First-principles data

formula & symmetry & case & method & volume [Å³/atom] & experimental value \\
\hline
27R-SiC & R3m, no. 160 & -2.4% uniaxial strain parallel to [1$\bar{1}$00] & DFT (PBEsol) & 10.2 & unstrained SiC (27-layer polytype, R3m): volume = 10.34 Å³/atom (diffraction) \\
ScTaO4 & Cmmm & - & DFT (r2SCAN) & 11.9 & - \\
In$_4$P$_3$N & P$\bar{4}$3m, no. 215 & ε$_{biax}$ = +0.8% in the (001) plane & GFN1-xTB (tight binding) & 24.4 & - \\
CaC2-type BaO$_2$ & - & - & PET-OMat-S (machine-learned potential) & 17.3 & volume = 16.52 Å³/atom (diffraction) \\
TiTaNb$_2$ & Pmmm, no. 47 & - & DFT (PBEsol) & 17.2 & - \\
Pb4SnSe3Te2 & Cm & - & DFT (PBE) & 31.7 & - \\
MgZn$_5$O$_6$ & Cm, no. 8 & - & SevenNet-l3i5 (machine-learned potential) & 12.4 & - \\
AlGaP2 & P3m1 & +2% biaxial strain in the (0001) plane & PET-MAD-S 1.6 (machine-learned potential) & 21.1 & - \\
zinc-blende GaP & - & ε$_{biax}$ = +1% in the (110) plane & DFT-LDA & 20.0 & unstrained GaP (F-43m): volume = 20.24 Å³/atom (diffraction) \\
hcp Zn & P63/mmc & -1% uniaxial strain along [0001] & PET-OMat-S (machine-learned potential) & 15.0 & unstrained Zn (P63/mmc): volume = 15.21 Å³/atom (diffraction) \\
Ni$_2$InSb & Pmn2$_1$, no. 31 & -2% uniaxial strain parallel to [010] & PET-MAD-S 1.6 (machine-learned potential) & 16.1 & - \\
Fe$_2$SSe & C222, no. 21 & - & DFT (PBE) & 18.9 & - \\
SrAl$_2$HfO$_6$ & R32, no. 155 & - & DFT (PBE) & 10.5 & - \\
NaCrS$_2$O$_8$ & C2/m, no. 12 & - & PBE+U & 12.8 & - \\
WMo$_3$N$_4$ & C2/m, no. 12 & +3% uniaxial strain parallel to [010] & DFT (PBEsol) & 10.0 & - \\
Ga$_2$Al$_2$NP$_3$ & Pm, no. 6 & - & PET-MAD-S 1.6 (machine-learned potential) & 17.5 & - \\
SbPbO2 & P63/mmc & - & MACE-MPA-0 (machine-learned potential) & 19.1 & - \\
Cs2NaYCl6 & Fm-3m & - & DFT (PBE) & 32.3 & volume = 30.97 Å³/atom (diffraction) \\
AlHf3Si3V & Pm & - & DFT-LDA & 15.8 & - \\
La$_2$Au$_4$AgPb & R$\bar{3}$m, no. 166 & - & PET-MAD-S 1.6 (machine-learned potential) & 23.2 & - \\
HfZrSi$_2$ & Pmc2$_1$, no. 26 & - & PET-OMAD-S (machine-learned potential) & 17.0 & - \\
GeSi$_3$ & R3m, no. 160 & ε$_{biax}$ = +1.5% in the (0001) plane & DFT (PBEsol) & 21.1 & - \\
ordered In0.25Ga0.25Al0.5Sb & P1, no. 1 & Cm chemical order, 54% hetero-pairs & DFT (PBEsol) & 30.4 & - \\
K4CdAs2 & R-3m & - & PET-OMat-S (machine-learned potential) & 39.6 & volume = 38.42 Å³/atom (diffraction) \\